{"formula": "HgPbSTe", "sg": "No. 160", "xc": "DFT-PBEsol", "average volume per atom [A^3/atom]": 26.4}
{"formula": "ordered Ge₀.₅Sn₀.₅O₂", "sg": "No. 216", "xc": "DFT (r2SCAN)", "average volume per atom [A^3/atom]": 24.7}
{"formula": "TiO2", "sg": "P3221", "case": "+1.6% biaxial strain in the (0001) plane", "xc": "DFT-PBE", "average volume per atom [A^3/atom]": 20.4, "measured": "unstrained TiO2 (P42/mnm): volume 10.39 Å³/atom (diffraction)"}
{"formula": "ordered Cd₀.₅Zn₀.₅Se₀.₅Te₀.₅", "sg": "No. 25", "case": "(100) plane strained biaxially by -1.6%", "xc": "BLYP+D3", "average volume per atom [A^3/atom]": 28.6}
{"formula": "SnSiO4", "sg": "P63", "case": "-1% biaxial strain in the (0001) plane", "xc": "MACE-MPA-0 (machine-learned potential)", "average volume per atom [A^3/atom]": 19.4}
{"formula": "TiAs", "sg": "P63/mmc", "xc": "DFT-PBEsol", "average volume per atom [A^3/atom]": 16.8}
{"formula": "ordered Na₀.₂₅Rb₀.₇₅H", "sg": "No. 5", "xc": "DFT-PBE", "average volume per atom [A^3/atom]": 24.2}
{"formula": "MoSeTe", "sg": "No. 187", "xc": "optB88-vdW", "average volume per atom [A^3/atom]": 24.2}